| Compound | Space group | Case | Theory | Remark | Result | observed |
|---|---|---|---|---|---|---|
| Tl2PdFBr3 | Amm2 | S substituting for Br (site 1 of 2), 1 in 12 | r2SCAN+rVV10 | - | total spin magnetic moment of the cell 0.926 μ_B; largest atomic spin magnetic moment 0.347 μ_B | - |
| Pb2Al16Ga9P18As9 | Imm2 | middle pair | PBEsol | doubtful: the cell, or its vacuum, may be too small for this result | pair binding energy (negative = bound) -0.126 eV | - |
| TlAuSb | Pna21 | Pb_Tl defect (site 2 of 2), 1 in 8 | r2SCAN | - | unit cell dimension a 6.641 Å; b lattice parameter 14.57 Å; c-axis length 6.638 Å; mean dopant-site bond length (CN = 4) 3.006 Å; relative change in mean atomic volume -0.167 % | - |
| delta-TaNO | - | - | HSE06 | - | unit cell dimension a 3.899 Å; c-axis length 10.28 Å; density ρ 8.966 g/cm^3; ⟨d_NN⟩ 1.949 Å; smallest interatomic separation 1.941 Å | - |
| Ni4PtCo5Fe2 | P-1 | - | MACE-MPA-0 (machine-learned potential) | - | heat of formation -0.03 eV atom⁻¹ | - |
| SrPb2Te3 | P-3m1 | - | SOGGA | - | average volume per atom 34.0 Å³ per atom | - |
| LuTi7Co8 | I4/mmm | close pair | r2SCAN | - | minimum Lu–Lu separation 3.050 Å | - |
| TlU2Se6 | Immm | - | r2SCAN | - | average volume per atom 27.8 Å³ per atom | volume 26.97 Å³/atom (100 K, diffraction) |
| Zr2AgAl | I4/mmm | - | MACE-MPA-0 (machine-learned potential) | - | lowest q = 0 optical phonon frequency ν_opt (minus sign if imaginary) 118.9 cm^-1 | - |
| Pt3Cu4 | R3 | - | PBEsol | - | DOS near E_F (about ±0.4 eV) 0.705 states/eV per atom | - |
| Ta2Ba2O7 | Cmcm | Sr_Ba defect (12-fold site), 1 in 8 | r2SCAN+D3(BJ) | - | substitutional energy -0.06 eV | - |
| VW3S4Te4 | P3m1 | - | PBEsol+DMFT | - | largest persistent d-electron local moment in the paramagnet 0.787 μ_B; largest unscreened (instantaneous) d-shell local moment 2.029 μ_B | - |
| Pd3S | Cmcm | Sb_Pd defect (10-fold site), 8.33% Sb | HISS | - | DOS near E_F (about ±0.4 eV) 0.311 states/eV per atom | - |
| AlIn3AsSb3 | Amm2 | Pb_Al defect, 1 in 4 | PBEsol | - | calculated electronic gap between occupied and empty levels 0.000 eV | - |
| Al3Ga7(100) surface | C2/m | 14.8 Å film | HSE12s | doubtful: it includes the strain energy of another functional's geometry | surface energy 0.70 J m-2 | - |
| Nb3WMo2 | Cmmm | (100) surface, 6.8 Å film | r2SCAN | - | DOS near E_F (about ±0.2 eV) 1.090 states/eV per atom | - |
| C15 Cr2Nb | - | Pd_Cr defect, 1 in 16 | LDA | doubtful: it includes the strain energy of another functional's geometry | substitutional energy 0.21 eV | - |
| Ti3Ge | Pm-3n | neutral Ge vacancy, 32-atom cell | r2SCAN | - | DOS near E_F (about ±0.4 eV) 1.341 states/eV per atom | - |
| BiTlRbCs | - | (010)-oriented film, about 9 Å thick (on the ordered crystal's own axes), with K for the outermost Rb | TM | - | E_vac − E_F 2.18 eV | - |
| EuRhSi3 | I4mm | (100) surface, 4.2 Å film | HSE06 | - | net spin moment 1.38 μB/atom | - |
| Al3Ga2In2As7 | Cm | neutral v_As defect (site 2 of 7), 56-atom cell | r2SCAN | - | average displacement of first-nearest-neighbor atoms away from the defect site -0.223 Å; max. displacement of host atoms 0.403 Å | - |
| K4Pt2Te3Se | Cm | - | PBEsol | doubtful | CBM effective mass 0.39 m₀ | - |
| Ga5InN3As3 | P3m1 | Si_N defect (site 1 of 3), 1 in 12 | MACE-MPA-0 (machine-learned potential) | - | substitutional energy 0.97 eV | - |
| Zn2Hg2CdSe5(010) surface | Imm2 | 8.3 Å film | SCAN+rVV10 | doubtful: it includes the strain energy of another functional's geometry | surface energy 0.36 J m-2 | - |
| Ni5Co2Mn2 | C2/m | - | PBEsol | - | 589 nm reflectivity 68.00 %; index of refraction n for 589 nm light 3.086; index of refraction n for 193 nm light 1.053; imaginary part of the refractive index at 193 nm 1.771 | - |
| ThSe2Cl2 | C2/m | atomically thin sheet, 1 layer | HSE06+D3(BJ) | - | CBM effective mass 1.38 m₀ | - |
| Al3Ir | P63/mmc | Co_Al defect (11-fold site), 1.85% Co | LDA | - | DOS near E_F (about ±0.4 eV) 0.187 states/eV per atom | - |
| Zn12Sb5As3O24 | P1 | - | r2SCAN | - | aggregate compressional wave velocity V_P 3.382 km s⁻¹; transverse sound velocity v_t of the polycrystalline aggregate 1.913 km s⁻¹; Debye temperature Θ_D from the average sound velocity 251.3 K | - |
| Sn3S4Se2 | C2/m | - | PET-MAD-S 1.6+D3(BJ) (machine-learned potential) | - | lowest q = 0 optical phonon frequency ν_opt (minus sign if imaginary) 51.13 cm^-1 | - |
| TiZrHfSe6 | Cm | - | r2SCAN+D3(BJ) | - | calculated energy gap 0.25 eV | - |
| TaInO4(100) surface | Cmmm | 16.9 Å film | OFR2 | - | calculated minimum vertical band gap 0.785 eV | - |
| SnCdRb2 | Cmcm | - | PBEsol | - | average volume per atom 40.2 Å³ per atom | - |